Simulation summary

Mg2CdZnO4 in P4mm
functional: PW91
lowest ω<sub>opt</sub>(Γ) (< 0 if imaginary): 88.99 cm⁻¹

Hf3Ti2N5 in R-3m, -1.5% biaxial strain in the (0001) plane
functional: DFT (PBEsol)
lattice strain perpendicular to the (0001) planes: 1.233 %

ReMn<sub>2</sub>Si in Fm-3m, no. 225
functional: DFT (PBEsol)
density ρ: 11.60 g cm⁻³
mean nearest-neighbour (NN) spacing: 2.470 Å
unit-cell edge length a: 5.704 Å
⟨d⟩ from the Re site to its 8 NNs: 2.470 Å

ordered ZnSe<sub>0.5</sub>Te<sub>0.5</sub> in R3m, no. 160
functional: GW (G0W0@PBE)
calculated bandgap: 1.45 eV
observed: ZnSe0.5Te0.5 (alloy, F-43m): band gap 2.12 eV

ordered Zr<sub>0.5</sub>Ti<sub>1.5</sub>VN<sub>3</sub> in Pmm2, no. 25
functional: DFT (PBEsol)
atomic volume: 9.5 Å³ per atom

Ti<sub>2</sub>HfCN<sub>2</sub> in I4/mmm, no. 139, uniaxial strain ε = -4.5% along [001]
functional: DFT (PBEsol)
density of states N(E) averaged over approximately E<sub>F</sub> ± 0.2 eV: 0.336 states/eV per atom
strain-induced change in total energy: 47.43 meV per atom
σ (uniaxial, tension positive): -35.36 GPa

Mg<sub>10</sub>GeBi in C2, no. 5
functional: DFT-LDA
density of states N(E) averaged over approximately E<sub>F</sub> ± 0.4 eV: 0.420 states/eV per atom

NiSi2 in Fm-3m, -2.4% uniaxial strain along [001]
functional: DFT (PBE)
atomic volume: 13.4 Å³ per atom
observed: unstrained NiSi2 (Fm-3m): volume 13.17 Å³/atom (diffraction)

LuInGa2O6 in P-3m1, -3% biaxial strain in the (0001) plane
functional: PET-OMat-S (machine-learned potential)
atomic volume: 11.7 Å³ per atom

RhCo11 in Pmm2
functional: DFT (PBEsol)
atomic volume: 10.7 Å³ per atom

Co<sub>2</sub>NiZn<sub>7</sub>O<sub>10</sub> in P3m1, no. 156
functional: DFT (r2SCAN)
net spin moment: 0.10 μB per atom

NbP in I4<sub>1</sub>md, no. 109
functional: DFT (PBEsol)
E<sub>form</sub>: -1.11 eV/atom

LaTi<sub>3</sub>Si<sub>4</sub> in Pm, no. 6, biaxial ε<sub>∥</sub> = -1.2%, (010) plane
functional: revPBE
density of states N(E) averaged over approximately E<sub>F</sub> ± 0.2 eV: 0.581 states/eV per atom

Pt2Pd2GeSi in Cm, +1.2% uniaxial strain along [010]
functional: PET-MAD-S 1.6 (machine-learned potential)
atomic volume: 15.9 Å³ per atom

Sn7Si3 in Imm2
functional: PET-OMAD-S (machine-learned potential)
remark: without LO-TO splitting
highest optical phonon frequency at Γ: 321 cm⁻¹

ordered Sn<sub>0.2</sub>Si<sub>0.8</sub>C in R3m, no. 160
functional: GFN1-xTB (tight binding)
remark: without LO-TO splitting
highest optical phonon frequency at Γ: 876 cm⁻¹